DFT results

According to DFT-PBEsol, tetragonal Tl2FeSnTe4 [I-42m] has an energy of formation of -0.09 eV/atom.
At the LDA+U level, monoclinic ScMnCl5 [C2/c] (spins parallel) (remark: doubtful: it relaxed to a cell whose proportions differ from the given one's by over 8%) shows a volume of 24.8 Å³/atom.
At the DFT-r2SCAN level, orthorhombic Ca2MgSbBi [Cmc2_1] shows a volume of 30.7 Å³/atom.
At the DFT-PBEsol level, tetragonal Ti2FePt [P4/mmm] shows an elastic constant C13 of 161.2 GPa, an elastic constant C33 of 310.9 GPa, an elastic constant C44 of 31.61 GPa, a Poisson's ratio (Hill average) of 0.381, a longitudinal speed of sound in a polycrystal of 5.195 km/s and a transverse speed of sound in a polycrystal of 2.277 km/s.
According to DFT-HSE06, trigonal In4NAs3 [P3m1] has a volume of 25.0 Å³/atom.
At the DFT-PBEsol level, orthorhombic Sn2Si4C5Ge [Pmm2] (at 5 GPa) shows a density of states within about 0.4 eV of the Fermi level of 0.098 states/eV per atom.
At the PBEsol+DMFT level, monoclinic Pd6Co [C2/m] shows a calculated band gap of 0.00 eV.
According to DFT-r2SCAN, tetragonal Ba3SrTi4O10 [I4/mmm] (remark: without LO-TO splitting) has a top optical phonon of 649 cm-1.
At the MACE-MPA-0 (machine-learned potential) level, tetragonal IrPdNi4Ge4Si2 [I4mm] (+0.8% biaxial strain in the (100) plane) shows an energy relative to the unstrained cell of 0.938 meV/atom and a mean in-plane stress, positive in tension of 1.341 GPa.
According to N12, tetragonal MnFeGe2 [P4/mmm] has a density of states within about 0.2 eV of the Fermi level of 0.759 states/eV per atom, a mean Fermi velocity of 2.986 10⁵ m/s, a spin polarisation near the Fermi level of -38.42 % and a largest spin moment on one atom of 0.633 μB.
According to rMS-RPBEl, hexagonal EuCu2Al3 [P6/mmm] has a spin polarisation near the Fermi level of 76.83 % and a largest spin moment on one atom of 6.470 μB.
At the DFT-PBEsol level, Rh2FeSe6 [C2/m] shows a volume of 17.9 Å³/atom.
According to DFT-PBEsol, tetragonal SrLi2SiTe4 [P-42_1m] has an energy relative to the I-42m order of 263.3 meV/atom.
At the DFT-r2SCAN level, tetragonal MgZnC [P4_2/mmc] shows a calculated band gap of 0.58 eV.
According to HSE06+D3, rhombohedral sulfur (at 0.5 GPa) has a lattice constant a of 10.76 Å, a lattice constant c of 4.368 Å, a density of 2.188 g/cm³, a mean distance to the nearest neighbour of 2.043 Å, a shortest distance from S to its first shell of neighbours of 2.043 Å and a longest distance from S to its first shell of neighbours of 2.043 Å. In the lab, S (R-3) at ambient pressure shows a = 10.818, c = 4.28 Å. In the lab, S (epsilon rhombohedral (S6 rings), R-3) at ambient pressure shows a density of 2.14 g/cm³.
At the PBE0@PBE level, trigonal ordered In0.75Ga0.25Se [P3m1] (-2.4% uniaxial strain along [11-20]) shows a calculated smallest direct gap of 1.865 eV.